DD-RSH-CAM gives Se substituting for P (site 2 of 2) in RbP2H3O6 (space group P-1) (1 in 4) a calculated widest band gap in the vicinity of the Fermi level of 5.635 eV, a calculated energy gap between occupied and unoccupied states of 5.635 eV, a net spin magnetisation per cell of 1 μ_B and a largest atomic spin magnetic moment of 0.244 μ_B.
DD-r2SCANH gives SrBiO3 (space group R3) a calculated widest band gap in the vicinity of the Fermi level of 3.449 eV and a calculated energy gap between occupied and unoccupied states of 3.449 eV.
GW (G₀W₀@HSE06) gives an arsenic-for-phosphorus substitution in BaMg2P2O8 (space group R-3) (12.5% As-doped) a calculated widest band gap in the vicinity of the Fermi level of 8.621 eV and a calculated energy gap between occupied and unoccupied states of 8.621 eV.
PBEsol predicts that an yttrium-for-lutetium substitution in M'-lutetium tantalate (substitution level 1/4) has a calculated widest band gap in the vicinity of the Fermi level of 4.045 eV and a calculated energy gap between occupied and unoccupied states of 4.045 eV.
HSE12s gives a chlorine-for-iodine substitution (next to 2 Mg and 1 Sr) in a sheet of SrMg2I6 (substitution level 1/18) a calculated widest band gap in the vicinity of the Fermi level of 4.550 eV and a calculated energy gap between occupied and unoccupied states of 4.550 eV.
HSE06 gives Pd substituting for Cu in CuCNS (space group P63mc) (1 in 8) a calculated widest band gap in the vicinity of the Fermi level of 2.741 eV and a calculated energy gap between occupied and unoccupied states of 0.000 eV. Measurements on undoped CuCNS (P63mc) find a band gap of 3.6 eV.
HISS gives neutral silicon on the germanium site (site 5 of 5) in Ge5Si3 (space group Pm) (32-atom host supercell) a calculated widest band gap in the vicinity of the Fermi level of 1.049 eV and a calculated energy gap between occupied and unoccupied states of 1.049 eV.
HSE06 gives Hf2TiVO8 (space group Pmmm) (remark: doubtful) a calculated widest band gap in the vicinity of the Fermi level of 2.476 eV.
HSE06 predicts that a neutral B vacancy (5-fold site) in CsB3H8 (space group Cmcm) (72-atom cell) (remark: doubtful) has a calculated widest band gap in the vicinity of the Fermi level of 2.266 eV.
evGW0@r2SCAN gives AgGa2S3I (space group P1) a calculated widest band gap in the vicinity of the Fermi level of 2.564 eV and a calculated energy gap between occupied and unoccupied states of 2.564 eV.
HSE06 gives the neutral sulfur vacancy (site 1 of 3) in Pd2SeS3 (space group P21) (24-atom host supercell) a calculated widest band gap in the vicinity of the Fermi level of 0.817 eV and a calculated energy gap between occupied and unoccupied states of 0.817 eV.
HSEsol predicts that BaPbHf2O6 (space group Pmm2) has a calculated widest band gap in the vicinity of the Fermi level of 4.800 eV and a calculated energy gap between occupied and unoccupied states of 4.800 eV.
r2SCAN+D3(BJ) gives Hf3TiSe8 (space group P-3m1) a calculated widest band gap in the vicinity of the Fermi level of 0.281 eV and a calculated energy gap between occupied and unoccupied states of 0.281 eV.
HSE06 gives the neutral sodium vacancy (site 1 of 2) in Na2SrPbCl6 (space group R3) (40-atom host supercell) a calculated widest band gap in the vicinity of the Fermi level of 5.109 eV, a calculated energy gap between occupied and unoccupied states of 0.000 eV, a net spin magnetisation per cell of 1 μ_B and a largest atomic spin magnetic moment of 0.057 μ_B.
r2SCANh gives C substituting for O (site 3 of 8) in SiO2 (space group P1) (1 in 32) (remark: doubtful) a calculated widest band gap in the vicinity of the Fermi level of 4.130 eV. In the lab, undoped SiO2 (phase not stated) shows a band gap of 9.0 eV (indirect).
HSE06 gives wurtzite AlN (space group P63mc) a calculated widest band gap in the vicinity of the Fermi level of 5.618 eV and a calculated energy gap between occupied and unoccupied states of 5.618 eV. In experiments on AlN (P63mc), the band gap is 6.2 eV (wurtzite, 300 K, direct).
DD-r2SCANH gives the neutral germanium vacancy in SrGeN2 (space group P21/c) (32-atom host supercell) a calculated widest band gap in the vicinity of the Fermi level of 2.200 eV, a calculated energy gap between occupied and unoccupied states of 2.200 eV, a net spin magnetisation per cell of 4 μ_B and a largest atomic spin magnetic moment of 0.681 μ_B.
HSE06 gives a phosphorus-for-tellurium substitution in Cd8S5SeTe2 (space group Pmm2) (substitution level 1/4) (remark: doubtful) a calculated widest band gap in the vicinity of the Fermi level of 0.856 eV and a net spin magnetisation per cell of 1 μ_B.
r²SCAN predicts that Al5P4As (space group Cm) has a calculated widest band gap in the vicinity of the Fermi level of 1.836 eV and a calculated energy gap between occupied and unoccupied states of 1.836 eV.
HSE06 gives the neutral nitrogen vacancy (4-fold site) in Li4Sr3Ge2N6 (space group C2/m) (45-atom host supercell) a calculated widest band gap in the vicinity of the Fermi level of 2.019 eV, a calculated energy gap between occupied and unoccupied states of 0.821 eV and a net spin magnetisation per cell of 1 μ_B.
HISS gives a tellurium-for-tantalum substitution in trirutile-type nickel tantalate (substitution level 1/8) (remark: doubtful: the moment doesn't fit the electron count, so bands are partly filled on this k-mesh) a calculated widest band gap in the vicinity of the Fermi level of 2.876 eV, a calculated energy gap between occupied and unoccupied states of 0.000 eV, a net spin magnetisation per cell of 8 μ_B and a largest atomic spin magnetic moment of 1.781 μ_B.
GW (G₀W₀@r2SCAN) predicts that neutral selenium on the sulfur site (site 2 of 2) in Cd5S3Se2 (space group C2) (30-atom host supercell) has a calculated widest band gap in the vicinity of the Fermi level of 1.510 eV and a calculated energy gap between occupied and unoccupied states of 1.510 eV.
r²SCAN predicts that a selenium-for-oxygen substitution (site 3 of 3) in zirconium molybdate (space group C2/m) (substitution level 1/48) has a calculated widest band gap in the vicinity of the Fermi level of 1.964 eV and a calculated energy gap between occupied and unoccupied states of 1.964 eV.
LDA gives In5Ga3N8 (space group Pm) a calculated widest band gap in the vicinity of the Fermi level of 0.243 eV and a calculated energy gap between occupied and unoccupied states of 0.243 eV.
HISS predicts that antifluorite magnesium silicide has a calculated widest band gap in the vicinity of the Fermi level of 0.726 eV and a calculated energy gap between occupied and unoccupied states of 0.726 eV. Experiment gives it a band gap of 0.77 eV (extrapolated to 0 K).
r²SCAN predicts that LiNbO3-type nickel(II) titanate (remark: not the ground state) has a calculated widest band gap in the vicinity of the Fermi level of 2.002 eV and a calculated energy gap between occupied and unoccupied states of 2.002 eV.
HSE06+D3(BJ) predicts that the neutral tellurium vacancy in Mo2S3Te (space group P-3m1) (36-atom host supercell) has a calculated widest band gap in the vicinity of the Fermi level of 0.354 eV and a calculated energy gap between occupied and unoccupied states of 0.354 eV.
HSE06 gives Ga5AlN4P2 (space group R3) a calculated widest band gap in the vicinity of the Fermi level of 1.369 eV and a calculated energy gap between occupied and unoccupied states of 1.369 eV.
HISS gives a copper-for-cobalt substitution (site 1 of 2) in Co3B2O6 kotoite (substitution level 1/12) (remark: not the ground state) a calculated widest band gap in the vicinity of the Fermi level of 3.890 eV, a calculated energy gap between occupied and unoccupied states of 3.890 eV, a net spin magnetisation per cell of 34 μ_B and a largest atomic spin magnetic moment of 2.731 μ_B.
HSE06 gives an antimony-for-sulfur substitution (site 1 of 2) in KIrS2 (space group R3m) (substitution level 1/14) a calculated widest band gap in the vicinity of the Fermi level of 1.916 eV and a calculated energy gap between occupied and unoccupied states of 0.000 eV.
DD-PBE0 gives Cd2ZnTe3 (space group Cc) a calculated widest band gap in the vicinity of the Fermi level of 1.607 eV and a calculated energy gap between occupied and unoccupied states of 1.607 eV.
r2SCAN+rVV10 predicts that SiSSe (space group P-1) has a calculated widest band gap in the vicinity of the Fermi level of 3.078 eV and a calculated energy gap between occupied and unoccupied states of 3.078 eV.